Simulation summary

Bi2MgTe3I2 (space group P-3m1)
functional: r²SCAN+rVV10
theoretical VBM–CBM gap: 1.36 eV

Ca₂LuO₂N (space group I4/mmm)
functional: DFT-r2SCAN
total magnetic moment per atom: 0.00 Bohr magnetons per atom

KICl₄ (space group P4/mcc)
functional: DFT-r2SCAN
E_f: -0.94 eV/atom
observed: KICl4 (monoclinic, H0_10, P21/c): formation enthalpy = -570 kJ/mol (298 K)

TbNi2Sn2 (space group P4/nmm)
functional: DFT-r2SCAN
remark: 4f levels left out
theoretical VBM–CBM gap: 0.00 eV

Th3Si2 (space group P4/mbm)
functional: DFT-PBEsol
constant-volume pressure rise per kelvin at 300 K from DFT-PBEsol: 2.15 MPa/K
PBEsol magnitude of the thermal pressure coefficient αK_T at T = 300 K: 2.15 MPa/K

Cs3YSb2O6 (space group P-3m1)
functional: r²SCAN+rVV10
mean atomic volume: 21.7 Å3/atom

LiAu₃Te₂ (space group R-3m)
functional: r²SCAN+rVV10
total magnetic moment per atom: 0.00 Bohr magnetons per atom

InTiTaO₆ (space group P4₂)
functional: DFT-r2SCAN
remark: without LO-TO splitting
highest phonon wavenumber at q = 0 (without LO–TO splitting): 837 cm⁻¹

TlInSiTe₄ (space group I-4)
functional: DFT-r2SCAN
mean atomic volume: 36.5 Å3/atom

CaPdSi₃ (space group Cmm2)
functional: DFT-r2SCAN
density: 4.14 g/cm^3
decomposition energy ΔEd (compound minus competing phases): 58 meV atom⁻¹
cohesive energy (E_coh): 4.54 eV/atom
N(EF): 0.27 per eV per atom

RhIrO₄ (space group I4₁md)
functional: DFT-r2SCAN
density: 9.47 g/cm^3
cohesive energy (E_coh): 4.96 eV/atom
N(EF): 0.508 per eV per atom

SrPa2Pt3P3 (space group P-6m2), wavelength: 633, thickness: 10
functional: DFT-r2SCAN
metric chroma (C*): 6
solar absorption efficiency of a flat surface: 54 %
daylight transmission through a film of thickness 10 nm: 31 %
bandwidth of hyperbolic dispersion: 0.00 eV

LiBiO2 (space group P21/m)
functional: r²SCAN+rVV10
hole effective mass in the heaviest direction: 6.15 mₑ
hole density-of-states effective mass: 0.96 mₑ
energy separation to the next band at the valence band maximum: 0.38 eV
closest approach in energy of the top valence band to the next lower band around the VBM: 0.31 eV
average in-plane hole effective mass: 0.42 mₑ

Sr₂ICl₃ (space group Pn-3m)
functional: DFT-HSE06
theoretical direct band gap: 5.59 eV

KNa₃(SO₄)₂ (space group P-3)
functional: DFT-r2SCAN
mean atomic volume: 12.9 Å3/atom

Sc₂Hf₃Si₃ (space group P6₃/mcm)
functional: DFT-r2SCAN
density: 7.98 g/cm^3
decomposition energy ΔEd (compound minus competing phases): 35 meV atom⁻¹
cohesive energy (E_coh): 5.93 eV/atom
N(EF): 0.38 per eV per atom

BaRh₂Al₂ (space group I4/mmm), wavelength: 633, thickness: 10
functional: PBEsol, for the best-conducting or the mean polarisation
first plasmon energy Ep (best-conducting or mean polarisation): 11.66 eV

Rb₂HfS₃ (space group Cmcm)
functional: DFT-HSE06
theoretical direct band gap: 2.84 eV

ZrRhP (space group Pnma)
functional: DFT-r2SCAN
negative of the ratio of the real to the imaginary part of the permittivity at 633 nm: 0.00
reflectance at 633 nm: 56 %

NbMoS₃ (space group P2₁/m)
functional: DFT-r2SCAN
bandwidth of hyperbolic dispersion: 0.41 eV
metric chroma (C*): 2
L* value: 67
a* value: 2
b*: 0.00
solar absorption efficiency of a flat surface: 57 %

NbSCl₃ (space group Cm)
functional: r²SCAN+D4
mean atomic volume: 25.5 Å3/atom

tetradymite-type Sb2Te2Se (space group R-3m)
functional: r²SCAN+rVV10, averaged at 300 K
direction-averaged hole mass: 0.133 mₑ

ZrSiSe (space group P4/nmm)
functional: DFT-r2SCAN
mean atomic volume: 18.8 Å3/atom
observed: volume = 18.30 Å³/atom (diffraction)

CeB₂C (space group R-3m)
functional: DFT-r2SCAN
maximum magnetic moment on an individual atom: 0.61 μB
volume magnetization μ0M: 0.00 T
magnitude of the spin polarisation P at the Fermi energy: 0.0 %
energy of the lowest non-ferromagnetic order relative to the ferromagnetic state: -10 meV per magnetic atom

cubic ZrP
functional: DFT-r2SCAN
E_f: -1.51 eV/atom

Cr₂CoP₃ (space group P6₃/mmc)
functional: DFT-r2SCAN
E_f: -0.40 eV/atom

Na₂O₂ (space group P-62m)
functional: the Bethe-Salpeter equation (on r²SCAN's bands)
lowest singlet exciton binding energy from the Bethe–Salpeter equation: 2.870 eV
splitting between the lowest singlet and the lowest bright exciton: 2044 meV
total oscillator strength of the first bright excitonic transition: 0.38 per nm³
energy of the lowest singlet exciton relative to the lowest triplet: 1116.6 meV

LiSi₆S (space group R-3m)
functional: r²SCAN+rVV10
E_f: -0.34 eV/atom

Ra2ZrTe4 (space group I4/mmm)
functional: r²SCAN+rVV10
total magnetic moment per atom: 0.00 Bohr magnetons per atom

Sc₃PbC (space group Pm-3m)
functional: PBEsol with the coupling to phonons
linear specific heat coefficient: 6.86 mJ/(mol K²)

Cs₃InF₆ (space group Fm-3m)
functional: DFT-r2SCAN
ε∞: 2.18
lowest zone-center optical phonon frequency: -76 cm⁻¹
highest zone-centre phonon wavenumber with the longitudinal-optical (LO) correction: 509 cm⁻¹

PbHgSeS (space group P3m1)
functional: HSE06+D3
theoretical direct band gap: 1.54 eV
decomposition energy ΔEd (compound minus competing phases): 42 meV atom⁻¹